* TiAs2O6H2 (P-3): LDA volume 10.9 Å³/atom
* trigonal Zn2Mg2S3Se (P3m1, #156): SCAN volume 21.8 Å³/atom
* orthorhombic Ga2In3P4As (Imm2, #44): r²SCAN+rVV10 volume 23.7 Å³/atom
* stannite CdCu2SiTe4, -3% uniaxial strain along [100]: HSE06 volume 28.1 Å³/atom
* orthorhombic Mn3V6Ti2Hf (Immm, #71), -3.6% biaxial strain in the (001) plane: HSE06 volume 12.9 Å³/atom
* Ta2C (P-31m): PBEsol volume 13.6 Å³/atom [experiment: Ta2C (P-3m1): volume = 13.77 Å³/atom (293 K, diffraction)]
* cubic Al7Pt (Fm-3m, #225): r2SCAN volume 15.3 Å³/atom
* rhombohedral ordered RbBr0.5I0.5 (R-3m, #166): BEEF-vdW volume 49.1 Å³/atom
* cubic PtMoHf2 (Fm-3m, #225): r2SCAN volume 17.8 Å³/atom
* Zn3PtSn8 (Pm-3m): MACE-MPA-0 (machine-learned potential) volume 25.1 Å³/atom
* Zr4FeCo (I422): PBEsol volume 17.9 Å³/atom
* hexagonal ordered MoAs0.4P0.6 (P-6m2, #187): N12 volume 14.5 Å³/atom